First-principles data

At the PET-OMat-S (machine-learned potential) level, ordered Sn₀.₂Ge₀.₈ (Imma) ((100) plane strained biaxially by +1.2%) (remark: without LO-TO splitting) shows a top zone-centre optical mode of 257 cm^-1. According to DFT (PBEsol), MgBa₂S₂Br₂ (I4/mmm) ((100) plane strained biaxially by -1%) has an E_strained − E_unstrained of 1.506 meV atom⁻¹ and an average of the two in-plane principal stresses (tension taken as positive) of -0.871 GPa. According to HSE06 hybrid DFT, InGa3Al2N6 (P3m1) has a calculated electronic band gap of 2.30 eV. According to DFT (PBEsol), PdNi₃V₈ (C2/m) has a volume of 12.3 Å^3/atom. At the optB88-vdW level, LiBr (P4₂/mnm) shows a volume of 25.7 Å^3/atom. Experiment gives LiBr (Fm-3m) a volume of 20.81 Å³/atom (diffraction). At the B1WC level, Sc₄S₃O₄ (Amm2) shows a calculated electronic band gap of 2.69 eV. According to r2SCAN meta-GGA, InNb₃ (Pm3̄n) (at 6 gigapascals) has a calculated electronic band gap of 0.00 eV. In the lab, InNb3 (Pm-3n) at ambient pressure shows a band gap of 0 eV (a metal, no gap). At the SCAN level, MoCr (Fd3̄m) shows a calculated electronic band gap of 0.00 eV. At the MACE-MPA-0 (machine-learned potential) level, HfZr₃CN₃ (P4mm) shows a G_Hill of 154.5 GPa, a Hill Young's modulus E_H of 386.7 GPa, a C11 of 458.1 GPa, a C12 of 178.2 GPa, a C13 of 134.8 GPa and a C33 of 520.5 GPa. According to PET-MAD-S 1.6 (machine-learned potential), Au₂BaGeSe₄ (I222) has an enthalpy of formation of -0.81 eV/atom. At the HSE12 level, InNi₃ (Pm3̄m) (remark: without LO-TO splitting) shows a top zone-centre optical mode of 250 cm^-1. According to r2SCAN+D3(BJ)-ATM, GaAl3BAs5 (R3m) (-1.5% biaxial strain in the (0001) plane) has an E_strained − E_unstrained of 5.436 meV atom⁻¹ and an average of the two in-plane principal stresses (tension taken as positive) of -2.849 GPa.